Simulation summary

Within r²SCAN+rVV10, MnIr$_3$ (space group P2/m) is found to have a magnetic moment of 0.00 μB per atom.

Within DFT (r2SCAN), CoPdNi$_4$ (space group P3m1) (ε = +2.4% along [11-20], all other strain components zero) is found to have a magnetic moment of 0.87 μB per atom.

MoCuAl$_2$ (space group P4/mmm) was studied in DFT (PBEsol), where its magnetic moment equals 0.06 μB per atom.

Within PBEsol+SOC, MnNi$_5$ (space group P2/m) is found to have a magnetic moment of 1.00 μB per atom.

Within PBEsol+SOC, Y$_2$RuCo$_3$ (space group R-3m) (using the Sc$_2$RuCo$_3$ cell parameters) is found to have a magnetic moment of 0.25 μB per atom.

NiZrF$_6$ (space group Fm-3m) (under biaxial strain of +1.5% in the (001) plane, other dimensions fixed) was studied in hybrid DFT (HSE06), where its magnetic moment equals 0.25 μB per atom.

RuCoPbO$_6$ (space group P312) (pressure: 8 GPa) was studied in hybrid DFT (HSE06), where its magnetic moment equals 0.33 μB per atom.

Ba2FeAuN (space group P4/mmm) was studied in r²SCAN+rVV10, where its magnetic moment equals 0.50 μB per atom.

Within hybrid DFT (HSE06), CoNiAl$_2$ (space group P4/mmm) is found to have a magnetic moment of 0.34 μB per atom.

Co$_2$Al$_2$PbSi (space group Imma) was studied in DFT-LDA, where its magnetic moment equals 0.11 μB per atom.

Within rev-vdW-DF2+U, Sc$_3$VO$_4$Br$_4$ (space group Fmm2) is found to have a magnetic moment of 0.17 μB per atom.

Within HSEsol, χ-WCo$_3$ (-3% equibiaxial strain in (0001)) is found to have a magnetic moment of 0.61 μB per atom.

Within DFT (PBEsol), cubic BaFeO3 (space group Pm-3m) (at 3 GPa) is found to have a magnetic moment of 0.69 μB per atom. In experiments on BaFeO3 (cubic perovskite, Pm-3m) at ambient pressure, the saturation moment per atom is 0.7 μB (powder, in a saturating field, magnetisation).

Within vdW-DF-cx, Y$_2$Co$_2$RhSn (space group C2/m) is found to have a magnetic moment of 0.08 μB per atom.

Cu$_2$NiSiS$_3$Te (space group Cm) was studied in hybrid DFT (HSE06), where its magnetic moment equals 0.25 μB per atom.

Within DFT (PBEsol), H$_4$FeO$_2$Br$_2$ (space group C2/m) is found to have a magnetic moment of 0.44 μB per atom.

ZrV2N3 (space group P4/mmm) was studied in DFT (PBEsol), where its magnetic moment equals 0.02 μB per atom.

SrFe2F6 (space group P-31m) was studied in r²SCAN+rVV10, where its magnetic moment equals 0.89 μB per atom.

ZrNiCuZn (space group F-43m) (on the lattice of TiNiCuZn) was studied in hybrid DFT (HSE06), where its magnetic moment equals 0.10 μB per atom.

Within DFT-LDA, D022 VPt$_3$ (space group I4/mmm) (+2% equibiaxial strain in (100)) is found to have a magnetic moment of 0.10 μB per atom. When unstrained VPt3 (I4/mmm) is measured, the saturation moment per atom is 0.025 μB (4.2 K, high-field magnetization to 150 kOe).

Within hybrid DFT (HSE06), Ni$_7$Al (space group I4/mmm) (under biaxial strain of +1.5% in the (100) plane, other dimensions fixed) is found to have a magnetic moment of 0.63 μB per atom.

ScRuCo$_2$C (space group P4/mmm) (+2% equibiaxial strain in (001)) was studied in DFT (r2SCAN), where its magnetic moment equals 0.35 μB per atom.

Within DFT (PBEsol), Mg2TiCd (space group P4/mmm) (remark: not the ground state) is found to have a magnetic moment of 0.17 μB per atom.

Within r²SCAN+rVV10, VS2 (space group R3m) (-3.6% uniaxial strain along [1-100], other dimensions held) is found to have a magnetic moment of 0.32 μB per atom.

Within hybrid DFT (HSE06), Heusler MnPd$_2$Ge (space group Fm-3m) is found to have a magnetic moment of 1.13 μB per atom. Experimentally, it has a saturation moment per atom of 0.8 μB (L2_1, additional phase present).

K$_2$BaMnBr$_6$ (space group P-3m1) was studied in hybrid DFT (HSE06), where its magnetic moment equals 0.50 μB per atom.

Within hybrid DFT (HSE06), CoNbO$_3$ (space group R-3) is found to have a magnetic moment of 0.00 μB per atom.

L12 FePd$_3$ was studied in hybrid DFT (HSE06), where its magnetic moment equals 1.15 μB per atom. In the lab, FePd3 (Pm-3m) shows a saturation moment per atom of 1.06 μB (Cu3Au type, 300 K).

ScTiFe$_2$Re$_2$ (space group Imm2) was studied in DFT (PBEsol), where its magnetic moment equals 0.44 μB per atom.

V$_6$WO$_{12}$ (space group R-3) was studied in DFT-LDA, where its magnetic moment equals 0.63 μB per atom.

ordered Zr$_{0.5}$Ti$_{1.5}$FeAl$_3$ (space group R3m) was studied in DFT (PBEsol), where its magnetic moment equals 0.22 μB per atom.

NiAs-type CrSe (space group P63/mmc) was studied in hybrid DFT (HSE06) (remark: not the ground state), where its magnetic moment equals 2.00 μB per atom.